Q: What does HSEsol give for the (11-20) In3Al2N4As surface in R3m, no. 160 (5.3 Å thick film)?
A: The E_vac − E_VBM is 5.37 eV.

Task: estimate the HSE06 result for the (100) La4Ag3Sn surface in I4/mmm, no. 139 (8.1 Å thick film) (remark: doubtful: it includes the strain energy of another functional's geometry).
Answer: specific surface energy 0.77 J/m^2

Task: estimate the r2SCAN+D3(BJ)-ATM+SOC result for a 2D sheet of Nb3S4 in P-3m1, no. 164 (1-layer slab).
Answer: vacuum work function 5.83 eV

Q: What does r2SCAN give for a neutral vacant tungsten site (Va_W) (site 3 of 3) in V3W3N4 in P4mm, no. 99 (simulation box of 40 atoms)?
A: The density of states N(E) averaged over approximately EF ± 0.4 eV is 0.475 states/eV per atom.

Q: What does LDA give for a neutral Sr vacancy (site 2 of 5) in Sr11Ca in P4/mmm (24-atom cell, Sr-rich) (remark: doubtful: it includes the strain energy of another functional's geometry)?
A: The defect formation energy is 1.65 eV.

Task: estimate the PBEsol result for the (10-10) Hf2Co3Al surface in P6_3/mmc, no. 194 (8.7 Å thick film).
Answer: density of states N(E) averaged over approximately EF ± 0.2 eV 0.945 states/eV per atom, spin polarisation in the vicinity of the Fermi level -5.81 % and highest spin moment of any atom 0.655 μB

Q: What does PBEsol give for the (110) IrCoGe2 surface in Fm-3m, no. 225 (8.5 Å thick film)?
A: The magnetic moment is 0.00 μ_B/atom.

Task: estimate the v2-sregTM result for tellurium substituting for sulfur (Te_S) (next to 1 Ag, 2 In and 1 Sn) in AgIn3Sn2S8 in R3m, no. 160 (1 out of 16).
Answer: density of states N(E) averaged over approximately EF ± 0.4 eV 0.097 states/eV per atom

Task: estimate the r2SCAN result for a neutral P-on-In antisite (site 1 of 5) in In5AlP5Sb in P3m1 (48-atom cell).
Answer: average outward relaxation of the first-neighbor shell around the defect -0.122 angstrom and maximum change in position of a host atom 0.154 angstrom

Experiment gives CuInS2 (I-42d) a formation enthalpy of -222 kJ/mol, or -0.574 eV per atom (give or take 0.034, from 902 to 1,110 K, by Knudsen-cell mass spectrometry).
Task: estimate the PET-OMat-S+D3(BJ) (machine-learned potential) result for chalcopyrite copper indium sulfide in I-42d, no. 122.
Answer: E_form -0.55 eV/atom

Task: estimate the r2SCAN result for Ti4TaRu in C2/m.
Answer: density of states N(E) averaged over approximately EF ± 0.2 eV 1.068 states/eV per atom

Q: What does PBEsol give for the (11-20) Ru2Ir2Co surface in R3m, no. 160 (9.3 Å thick film)?
A: The vacuum work function is 4.79 eV.

Q: What does HSE12s give for the (11-20) Co3Zn surface in P-6m2, no. 187 (3.8 Å thick film) (remark: doubtful: the cells may be in different spin or electronic states, so their differences needn't come from the stated change)?
A: The density of states N(E) averaged over approximately EF ± 0.2 eV is 0.303 states/eV per atom, the spin polarisation in the vicinity of the Fermi level is -18.26 % and the highest spin moment of any atom is 2.379 μB.

Task: estimate the mBEEF result for the (100) BaHAt surface in P4/nmm, no. 129 (7.1 Å thick film).
Answer: conduction band minimum below the vacuum level 1.62 eV

Q: What does PBEsol give for neutral cobalt on the platinum site (Co_Pt) in Co2PtNi in P4/mmm, no. 123 (simulation box of 32 atoms)?
A: The density of states N(E) averaged over approximately EF ± 0.4 eV is 1.139 states/eV per atom, the spin polarisation in the vicinity of the Fermi level is -60.65 %, the cell spin magnetic moment is 38.23 μB and the highest spin moment of any atom is 1.803 μB.

Task: estimate the WC result for indium substituting for tin (In_Sn) in strontium orthostannate in Cmce, no. 64 (1 out of 4).
Answer: cell spin magnetic moment 0.999 μB and highest spin moment of any atom 0.174 μB

As measured, GeTe (Fm-3m) has a volume of 26.81 Å³/atom (diffraction).
Q: What does vdW-DF give for germanium telluride in Fmmm, no. 69 (remark: doubtful: it relaxed to a cell whose proportions differ from the given one's by over 8%)?
A: The cell volume per atom is 34.1 A^3/atom.

Q: What does MACE-MPA-0 (machine-learned potential) give for Ca2NbN3 in Cmc2_1, no. 36?
A: The E_form is -1.24 eV/atom.

Q: What does vdW-DF3-opt1 give for the (100) YTaGe surface in P4/nmm, no. 129 (4.0 Å thick film)?
A: The density of states N(E) averaged over approximately EF ± 0.2 eV is 1.223 states/eV per atom.

Task: estimate the rMS-RPBEl result for a 2D sheet of Au2BrI (remark: doubtful).
Answer: E_vac − E_VBM 4.68 eV

Q: What does PBEsol give for a neutral Nb-on-Ba antisite in Ba2LaNbO6 in R-3 (30-atom cell) (remark: doubtful: the moment doesn't fit the electron count, so bands are partly filled on this k-mesh)?
A: The cell spin magnetic moment is 0.758 μB and the highest spin moment of any atom is 0.349 μB.

Q: What does SCAN+rVV10 give for Cs2CdGeSO3 in P1, no. 1?
A: The theoretical bandgap energy is 2.61 eV.

Task: estimate the PBEsol result for D022 TaNi3 in I4/mmm, no. 139.
Answer: theoretical bandgap energy 0.00 eV

Q: What does PBEsol give for neutral titanium on the antimony site (Ti_Sb) in Hf3Ti7Ga3Sb3 in P-62m, no. 189 (32-site supercell, all Δμ = 0 relative to the elemental phases)?
A: The defect formation energy is 1.97 eV.